First-principles data

ScPb2PSe6 (Fm-3m) by PBEsol -> volume per atom 24.4 Å3/atom
spinel CuCo2S4, +1.6% biaxial strain in the (001) plane by PET-OMat-S (machine-learned potential) -> volume per atom 15.4 Å3/atom; vs observed: unstrained CuCo2S4 (Fd-3m): volume 15.14 Å³/atom (diffraction)
Cd6S3SeTe2 (P3m1), +2% biaxial strain in the (11-20) plane by PBEsol -> volume per atom 28.4 Å3/atom
ZrWN (P4/nmm) by PET-OMAD-S (machine-learned potential) -> volume per atom 14.0 Å3/atom
fluorite-type MgF2 by PW91 -> volume per atom 10.3 Å3/atom; vs observed: MgF2 (P42/mnm): volume 10.87 Å³/atom (diffraction)
InAl4As4Sb (Imm2), -2.4% uniaxial strain along [100] by MACE-MPA-0 (machine-learned potential) -> volume per atom 25.4 Å3/atom
LaHfNO2 (Pmma) by r2SCAN -> volume per atom 14.1 Å3/atom
LiHV2O6 (R3) by PET-OMAD-S (machine-learned potential) -> volume per atom 8.5 Å3/atom